Computed values

With PET-OMAD-S (machine-learned potential), we obtain for rock-salt SrSe in Fm-3m a bulk modulus of 40 GPa. Experiment gives it a bulk modulus of 45 GPa.

With PBEsol, we obtain for rock-salt MgSe (+1.8% shear strain between [110] and [001]) a bulk modulus of 65 GPa. Experimentally, MgSe (Fm-3m) has a bulk modulus of 62.8 GPa (powder, energy-dispersive X-ray diffraction under pressure).

Calculations on ordered HgSe0.75S0.25 in P-43m with PBEsol yield a bulk modulus of 53 GPa.

With PBEsol, we obtain for Sc2AlN3 in I4/mmm (+1.5% uniaxial strain along [001]) a bulk modulus of 210 GPa.

With PBEsol, we obtain for rock-salt RbBr in Fm-3m a bulk modulus of 14 GPa. Measurements on RbBr (Fm-3m) find a bulk modulus of 13 GPa (rocksalt, 293 K).

Calculations on beta-PdCu with optB86b-vdW yield a bulk modulus of 170 GPa.

Calculations on RuPdSi2 in P4/mmm with r2SCAN+SOC yield a bulk modulus of 210 GPa.

With PBEsol, we obtain for CoCuAl2 in Fm-3m a bulk modulus of 162 GPa.

Calculations on NbWSi4 in P4/mmm with PBEsol yield a bulk modulus of 207 GPa.

With PBEsol, we obtain for fcc Al a bulk modulus of 83 GPa. When it is measured, the bulk modulus is 70 GPa.

With PBEsol, we obtain for rock-salt BaSe (at 3 GPa) a bulk modulus of 53 GPa. Experiment gives BaSe (Fm-3m) at ambient pressure a bulk modulus of 39.6 GPa (298 K, isothermal).

With PET-OMAD-S (machine-learned potential), we obtain for cubic perovskite RbMgF3 in Pm-3m a bulk modulus of 72 GPa.

Calculations on NiMo in Pm-3m with EAM (force field) (remark: doubtful: the cell is unstable against strain in DFT) yield a bulk modulus of 186 GPa.

Calculations on Al2Mo in P4/mmm with PBEsol yield a bulk modulus of 118 GPa.

With PBEsol, we obtain for ZnSiN2 in R-3m (-3% uniaxial strain along [1-100]) a bulk modulus of 267 GPa.

With PBEsol, we obtain for matlockite-type SrFCl in P4/nmm a bulk modulus of 55 GPa. When SrFCl (P4/nmm) is measured, the bulk modulus is 61 GPa.

Calculations on Nb2Si2C3 in I4/mmm with PBEsol yield a bulk modulus of 218 GPa.

With PBEsol, we obtain for Sr2NH in R-3m a bulk modulus of 44 GPa.

With PBEsol, we obtain for w-BN in P63mc a bulk modulus of 386 GPa. Experimentally, it has a bulk modulus of 375 GPa (synchrotron powder diffraction in a diamond anvil cell to 66 GPa).

Calculations on CrB-type BaPb with PBEsol yield a bulk modulus of 28 GPa.

Calculations on GaAl2NP2 in P3m1 with PET-MAD-S 1.6 (machine-learned potential) yield a bulk modulus of 100 GPa.

With MACE-MPA-0 (machine-learned potential), we obtain for ZrTaSi in Ima2 a bulk modulus of 161 GPa.

With PBEsol, we obtain for VMoN2 in Imm2 a bulk modulus of 372 GPa.

Calculations on GaAl2As3 in P3m1 with PBEsol yield a bulk modulus of 71 GPa.

With PET-OMAD-S (machine-learned potential), we obtain for bcc Cr a bulk modulus of 247 GPa. Measurements on it find a bulk modulus of 160 GPa (bcc).

With PBEsol, we obtain for alpha-AlF3 a bulk modulus of 40 GPa. Experiment gives it a bulk modulus of 53.06 GPa (powder, 295 K, diamond-anvil X-ray diffraction).

Calculations on ordered YCd0.5Hg0.5 in P4/mmm with PBEsol yield a bulk modulus of 69 GPa.

With PET-OMAD-S (machine-learned potential), we obtain for NbWMo2 in Cmmm a bulk modulus of 238 GPa.

Calculations on ordered Ba0.375Sr0.625 in I4/mmm with PET-OMAD-S (machine-learned potential) yield a bulk modulus of 10 GPa.

Calculations on LuPdGe in P63mc with MACE-MPA-0 (machine-learned potential) yield a bulk modulus of 112 GPa.

With PET-OMAD-S (machine-learned potential), we obtain for fcc VH2 a bulk modulus of 167 GPa.

Calculations on CsCl-type ScRu with PBEsol yield a bulk modulus of 157 GPa.